Simulation summary

Within GFN1-xTB (tight binding), a phosphorus substitutional on selenium (site 1 of 2) in 3R-molybdenum diselenide (space group R3m) (under -0.75% of biaxial strain in the (0001) plane, 1 in 24) is found to have a calculated maximum bandgap in the neighbourhood of the Fermi energy of 0.919 eV and a calculated highest occupied to lowest unoccupied eigenvalue gap of 0.000 eV. In the lab, MoSe2 (R3m) shows an optical gap of 1.54 eV (nanostructure, 1 layer, photoluminescence).